DFT results

crystal; space group; theory; calculated bandgap energy [eV]; experiment
x-Ca2SiO4; -; HSE06 hybrid DFT; 6.1; -
triclinic SbB3S6; P-1, triclinic; HSE06 hybrid DFT; 3.2; -
CdGa2SnAs4; I-42m; HSE06+D3; 0.8; -
monoclinic Zn2MgO3; P2_1/c, monoclinic; HSE06 hybrid DFT; 3.4; Zn2MgO3 (alloy, P63mc): band gap 3.99 eV (film, optical transmission)
tetragonal TaLa2N2S2; I4/mmm, tetragonal; r2SCAN meta-GGA; 0.0; -
cubic InAuPdHf; F-43m, cubic; r2SCAN meta-GGA; 0.0; -
trigonal Sc2CI2; P-3m1, trigonal; HSE06 hybrid DFT; 0.7; -
Mg2HgTe3; Cmc21; HSE06 hybrid DFT; 2.2; -
orthorhombic GaBiSr2S5; Pnma, orthorhombic; HSE06 hybrid DFT; 3.0; -
InGaAl2O6; C2/c; DD-r2SCANH with spin-orbit coupling; 5.1; -
RbNa2Th6Mg8P8N6H; I4/mmm; HSE06 hybrid DFT; 1.9; -
triclinic AlPO4; P-1, triclinic; HSE06 hybrid DFT; 7.5; AlPO4 (phase not stated): optical gap 8.1 eV